| Compound | Space group | System | experiment | Method | Result |
|---|---|---|---|---|---|
| orthorhombic Sc2TiO5 | Pnma, No. 62 | - | - | HSE06 hybrid DFT | calculated smallest direct band-gap energy Eg,dir 4.94 eV; ρ 4.08 g/cm3; energy relative to the most stable decomposition products 46 meV atom⁻¹ |
| PbBiCuO2Se | P4/nmm | - | - | HSE06 hybrid DFT | calculated smallest direct band-gap energy Eg,dir 1.35 eV |
| orthorhombic ThTeSe | Pnma, No. 62 | - | - | HSE06 hybrid DFT | calculated smallest direct band-gap energy Eg,dir 0.53 eV; calculated electronic band gap Eg with SOC included 0.24 eV |
| Ca5TeS4 | R-3m | - | - | r2SCAN meta-GGA | calculated smallest direct band-gap energy Eg,dir 2.31 eV |
| orthorhombic Ca7Bi2SiO6 | Cmcm, No. 63 | - | - | HSE06 hybrid DFT | calculated smallest direct band-gap energy Eg,dir 1.94 eV |
| BaTiTeO6 | P-31c | - | - | HSE06 hybrid DFT | calculated smallest direct band-gap energy Eg,dir 4.29 eV; calculated electronic band gap Eg with SOC included 4.29 eV |
| tetragonal MgIn2GeN4 | I-42m, No. 121 | - | - | HSE06 hybrid DFT | calculated smallest direct band-gap energy Eg,dir 1.94 eV |
| orthorhombic potassium metavanadate | Pbcm, No. 57 | - | band gap 3.1 eV (powder, 295 K, diffuse reflectance) | HSE06 hybrid DFT | calculated smallest direct band-gap energy Eg,dir 4.65 eV |
| tetragonal ThGeS4 | I41/a, No. 88 | - | - | HSE06 hybrid DFT | calculated smallest direct band-gap energy Eg,dir 1.89 eV |
| tetragonal Ba2GeN2 | P42/mbc, No. 135 | - | - | HSE06 hybrid DFT | calculated smallest direct band-gap energy Eg,dir 0.31 eV |
| Zn2OSe | I-42d | - | - | HSE06 hybrid DFT | calculated smallest direct band-gap energy Eg,dir 1.76 eV; calculated electronic band gap Eg with SOC included 1.75 eV; ρ 5.63 g/cm3; energy relative to the most stable decomposition products 110 meV atom⁻¹ |
| orthorhombic perovskite yttrium indium oxide | - | no spin | - | r2SCANh | calculated smallest direct band-gap energy Eg,dir 4.27 eV; ρ 6.52 g/cm3 |